Calculated properties

A neutral S vacancy (site 3 of 5) in Sn4S5Te3 [P3m1] (36-atom cell) was studied in rVV10, where its density of states within about 0.4 eV of the Fermi level equals 0.551 states/eV per atom.
Within HSE06 hybrid DFT, MoTe2 [P6_3mc] is found to have a theoretical band gap of 1.30 eV. When MoTe2 (2H, P63/mmc) is measured, the band gap is 0.88 eV (300 K, infrared measurement at ambient conditions).
Lu substituting for Ti in Ti2Rh [I4/mmm] (1 in 18) was studied in rev-vdW-DF2 (remark: doubtful: it includes the strain energy of another functional's geometry), where its substitution energy equals 0.89 eV.
A Hg_{Ga} center in Mg5GaSn [P4/mmm] (1 in 8) was studied in vdW-DF2 (remark: doubtful: it includes the strain energy of another functional's geometry), where its substitution energy equals 0.24 eV.
pilsenite (Bi4Te3) was studied in DFT (PBEsol), where its lattice constant a equals 4.441 Å, its lattice constant c equals 41.47 Å, its density equals 8.572 g/cm³, its mean distance to the nearest neighbour equals 3.094 Å and its shortest distance between two atoms equals 3.055 Å. In experiments on it, a = 4.451, c = 41.888 Å (diffraction) and the density is 8.45 g/cm³ (pilsenite).
A Ga_{Zn} center in Ca5ZnO6 [C2/m] (1 in 4) was studied in DD-PBE0, where its theoretical widest gap near the Fermi level equals 2.992 eV, its theoretical gap between filled and empty levels equals 1.969 eV, its net spin moment of the cell equals 1 μB and its largest spin moment on one atom equals 0.341 μB.
Fe4Zn3(101) [I4/mmm] (8.6 Å film) was studied in DFT (PBEsol), where its mean distance to the nearest neighbour equals 2.394 Å, its distance between the film's outermost nuclei equals 7.979 Å and its shortest distance between two atoms equals 2.257 Å.
Sr4Hf3TiO11 [Pm] was studied in PBEsol+DMFT, where its largest lasting moment of a d shell in the paramagnet equals 0.323 μB, its largest instantaneous moment of a d shell equals 1.269 μB and its mass enhancement of the quasiparticles equals 1.318.
Within HSEsol, Ag2CuInS4(100) [I-4] (5.6 Å film) is found to have an ionization potential of 6.09 eV.
Within DFT (PBEsol), a neutral Eu_{i} center in fergusonite-type EuTaO4 (24-atom cell) is found to have a density of states within about 0.4 eV of the Fermi level of 1.354 states/eV per atom, a spin polarisation near the Fermi level of 99.97 %, a net spin moment of the cell of 33 μB and a largest spin moment on one atom of 6.347 μB.
Cs7KCd4Pb4 [Cm] (middle pair) was studied in r²SCAN+rVV10, where its interaction energy of the pair (negative for attraction) equals -0.007 eV.
Within BEEF-vdW, MgNi4Ag4 [I4/mmm] is found to have an energy of formation of 0.11 eV per atom.
Within HSE06 hybrid DFT, a Hf_{Zr} center in ZrPtGa [P-62c] (1 in 12) is found to have a substitution energy of 0.11 eV.
YTaN2(10-10) [R-3m] (3.7 Å film) was studied in BLYP, where its theoretical band gap equals 0.00 eV.
The (001) surface of AuSnSb [P213] (13.3 Å film) was studied in HSE06 hybrid DFT (remark: doubtful: it includes the strain energy of another functional's geometry), where its surface energy equals 0.35 J/m².
Within r²SCAN+rVV10, VSnPt2Se8 [C2/m] is found to have a net moment of 0.13 μB per atom.